First-principles data

rhombohedral InGaAsSb [R3m, rhombohedral] / GGA-PBE / cell volume per atom: 29.8 Å^3/atom
orthorhombic MoSi [Cmmm, orthorhombic] / revPBE / cell volume per atom: 14.6 Å^3/atom
monoclinic CuFeTa<sub>2</sub>O<sub>7</sub> [C2, monoclinic] / GGA-PBEsol / cell volume per atom: 12.8 Å^3/atom
orthorhombic MgGeO<sub>2</sub> [Amm2, orthorhombic], pressure: 10 GPa / PET-OMat-S (machine-learned potential) / cell volume per atom: 10.9 Å^3/atom
monoclinic Zr<sub>2</sub>Si<sub>2</sub>SO<sub>7</sub> [Cm, monoclinic] / SevenNet-l3i5 (machine-learned potential) / cell volume per atom: 12.9 Å^3/atom
YCd4BiO4 [P4/mmm] / SevenNet-l3i5 (machine-learned potential) / cell volume per atom: 19.4 Å^3/atom
monoclinic ZrTi<sub>3</sub>Si<sub>3</sub>Ge [Pm, monoclinic], -1.6% (001) biaxial strain / GGA-PBE / cell volume per atom: 15.8 Å^3/atom
cubic LaAlO3 [Pm-3m], -1% biaxial strain in the (111) plane / GGA-PBEsol / cell volume per atom: 10.6 Å^3/atom [expt.: unstrained LaAlO3 (Pm-3m): volume = 11.08 Å³/atom (diffraction)]
monoclinic Ga<sub>2</sub>GeSiO<sub>7</sub> [Cm, monoclinic] / GGA-PBE / cell volume per atom: 11.5 Å^3/atom
orthorhombic InGa<sub>2</sub>As<sub>2</sub>Sb [Imm2, orthorhombic], -2% (001) biaxial strain / r2SCAN meta-GGA / cell volume per atom: 25.9 Å^3/atom
trigonal Li<sub>2</sub>MnN<sub>2</sub> [P-3m1, trigonal], under uniaxial strain of +0.75% in the [1-100] direction / LAK / cell volume per atom: 8.5 Å^3/atom
GaAl3O6 [Cm], +0.8% uniaxial strain along [001] / PW91 / cell volume per atom: 10.1 Å^3/atom
Ni3Sn [Pmmn] / MACE-MPA-0 (machine-learned potential) / cell volume per atom: 12.9 Å^3/atom [expt.: Ni3Sn (Fm-3m): volume = 13.37 Å³/atom (diffraction)]
ZrPt3Si3Ge [Pm], +2% biaxial strain in the (001) plane / PET-OMAD-S (machine-learned potential) / cell volume per atom: 15.9 Å^3/atom
orthorhombic W<sub>2</sub>MoO<sub>9</sub> [Cmmm, orthorhombic], +2% (001) biaxial strain / GGA-PBEsol / cell volume per atom: 15.6 Å^3/atom
tetragonal Sr<sub>2</sub>AgO<sub>4</sub> [I4/mmm, tetragonal], under uniaxial strain of +0.5% in the [100] direction / GGA-PBE / cell volume per atom: 15.0 Å^3/atom
Ta2O5 [I4/mmm] / SevenNet-l3i5 (machine-learned potential) / cell volume per atom: 19.3 Å^3/atom [expt.: Ta2O5 (Pmmm): volume = 12.73 Å³/atom (diffraction)]
Al4N2PAs [I-42m] / r2SCAN meta-GGA / cell volume per atom: 15.2 Å^3/atom
MgZnSe2 [P63mc], P3m1 order with 50% unlike pairs / GGA-PBE / cell volume per atom: 25.2 Å^3/atom
tetragonal W<sub>2</sub>CoAl<sub>5</sub> [P4/mmm, tetragonal], under uniaxial strain of +1.5% in the [100] direction / EAM (force field) / cell volume per atom: 16.1 Å^3/atom
KScHf2O6 [Amm2] / MACE-MPA-0 (machine-learned potential) / cell volume per atom: 14.1 Å^3/atom
rhombohedral LiSr<sub>3</sub>NbO<sub>6</sub> [R-3c, rhombohedral] / PW91 / cell volume per atom: 14.3 Å^3/atom
Hf2Ag [I4/mmm] / CHGNet 0.3.0 (machine-learned potential) (remark: doubtful: it relaxed to a cell whose proportions differ from the given one's by over 8%) / cell volume per atom: 20.5 Å^3/atom
trigonal ordered InP<sub>0.5</sub>As<sub>0.5</sub> [P3m1, trigonal] / GFN1-xTB (tight binding) / cell volume per atom: 27.2 Å^3/atom
monoclinic InGa<sub>5</sub>N<sub>6</sub> [Cm, monoclinic], under uniaxial strain of +1% in the [001] direction / r2SCAN meta-GGA / cell volume per atom: 12.1 Å^3/atom
GdLaRu4Si4 [Cmmm], -0.5% biaxial strain in the (010) plane / MACE-MPA-0 (machine-learned potential) / cell volume per atom: 17.4 Å^3/atom
wurtzite cadmium monosulfide [P6<sub>3</sub>mc, hexagonal], +1.2% (0001) biaxial strain / DFT-LDA / cell volume per atom: 24.1 Å^3/atom [expt.: unstrained CdS (P63mc): volume = 25.12 Å³/atom (diffraction)]
TaAsCl [P-6m2] / DFT-LDA / cell volume per atom: 18.9 Å^3/atom
tetragonal SrTiO3 [I4/mcm], +3% uniaxial strain along [001] / rigid-ion Morse (force field) (remark: doubtful) / cell volume per atom: 12.2 Å^3/atom [expt.: unstrained SrTiO3 (I4/mcm): volume = 11.84 Å³/atom (diffraction)]
hexagonal TaNbCo<sub>3</sub>Cu<sub>3</sub> [P-6m2, hexagonal], +2.4% (11-20) biaxial strain / MACE-MPA-0 (machine-learned potential) / cell volume per atom: 12.9 Å^3/atom
trigonal HfSSe [P3m1, trigonal], under uniaxial strain of -3% in the [0001] direction / rev-vdW-DF2 / cell volume per atom: 22.6 Å^3/atom
cubic Cs<sub>2</sub>TlBiBr<sub>6</sub> [Fm-3m, cubic], -0.8% (001) biaxial strain / GGA-PBE / cell volume per atom: 43.6 Å^3/atom